BaSiTe3 in P-1; r²SCAN+D4; energy of formation -0.88 eV/atom
Ta2SiC in R-3m; PET-MAD-S 1.6 (machine-learned potential) (remark: doubtful: the cell is unstable against strain in DFT); shear modulus (Hill average) 80.43 GPa; Young's modulus (Hill average) 213.6 GPa; elastic constant C11 291.2 GPa; elastic constant C12 133.8 GPa; elastic constant C13 170.2 GPa; elastic constant C33 349.8 GPa
Zr3HfGe2N2 in P3m1; HSE06; calculated band gap 0.00 eV
Ba2WO5 in Pnma, +3.6% uniaxial strain along [100]; r2SCAN; calculated smallest direct gap 3.366 eV; vs experiment: unstrained Ba2WO5 (Pnma): band gap = 3.9 eV (powder, UV-vis diffuse reflectance)
ScCaSeS in R3m; HSE06 (remark: without LO-TO splitting); top optical phonon 298 cm-1
CaAl2S4 in I422; LDA (remark: doubtful); mean electron mass 0.52 m_e
AuInAg in R-3m; MACE-MPA-0 (machine-learned potential); energy of formation -0.08 eV/atom
CuCa2O3 in Immm, (100) in-plane biaxial strain of +2%; r2SCAN; volume 12.8 Å³/atom; vs experiment: unstrained CuCa2O3 (Immm): volume = 12.56 Å³/atom (diffraction)
SrCaAsBr in R3m; LDA; calculated band gap 1.22 eV
Y2Si3N6 in C2/m; LDA (remark: doubtful: it includes the strain energy of another functional's geometry); energy of formation -1.37 eV/atom
InAlSb2 in P3m1, -2.25% biaxial strain in the (0001) plane, other dimensions held; r2SCAN; calculated smallest direct gap 0.982 eV
Al4InSb5 in Imm2, (001) in-plane biaxial strain of +1.5%; PBEsol; energy relative to the unstrained cell 3.108 meV/atom; mean in-plane stress, positive in tension 1.083 GPa